DFT-LDA gives ordered NiGe₀.₂₅Si₀.₇₅ [Pm] an electronic density of states near the Fermi level (within about 0.4 eV) of 0.273 states/eV per atom.
HSE06@PBE gives a (010)-oriented surface of ordered Ge₀.₅Si₀.₅O₂ [P2₁/c] (t_film = 6.6 Å) a theoretical bandgap of 4.66 eV.
DFT-LDA predicts that LiAuSn₂ [P3̄m1] has a theoretical bandgap of 0.00 eV.
GGA-PBE predicts that a neutral missing Cd atom (v_Cd) in CdZnSeTe [R3m] (supercell size: 28 atoms) has a mean outward NN displacement Δr around the defect of -0.174 Å and a largest host-atom relaxation distance of 0.189 Å.
In the lab, CuCl (P63mc) shows a volume of 21.25 Å³/atom (diffraction). PET-OMat-S (machine-learned potential) predicts that wurtzite cuprous chloride has a V/N of 19.7 Å³/atom.
PET-MAD-S 1.6 (machine-learned potential) gives MoSiC₂ [P6₃mc] a Voigt–Reuss–Hill shear modulus of 100.9 GPa, a VRH-averaged elastic modulus E of 261.6 GPa, an elastic stiffness c11 of 366.1 GPa, an elastic stiffness c12 of 133.6 GPa, an elastic stiffness c13 of 122.5 GPa and an elastic stiffness c33 of 434.6 GPa.
PBE+D3(BJ) gives an isolated sheet of MoSeTe [P3̄m1] (1L) (remark: doubtful) an electron affinity χ of 3.38 eV.
GGA-PBEsol gives MgNi4S8 [R-3m] (remark: doubtful) an electronic density of states near the Fermi level (within about 0.4 eV) of 0.504 states/eV per atom.
Experimentally, CaLa2S4 (Th3P4 type, I-43d) has a band gap of 2.7 eV (powder). HSE06@PBE gives CaLa₂S₄ (calcium lanthanum sulfide) [I4̄2d] a theoretical maximum gap around the Fermi energy of 3.297 eV and a theoretical E_LUMO − E_HOMO of 3.297 eV.
In the lab, Bi (R-3m) shows a work function of 4.22 eV (relatively uncertain, photoemission). GGA-PBE predicts that the (0001) surface of rhombohedral Bi [R-3m] (11.5 Å film) has a work function of 4.22 eV.
GGA-PBE gives the (10-10) surface of CoAg [R-3m] (6.3 Å film) a surface formation energy of 0.95 J/m2.
r²SCAN+rVV10 predicts that ScSbSTe₂ [R3m] has a ΔEf of -0.93 eV atom⁻¹.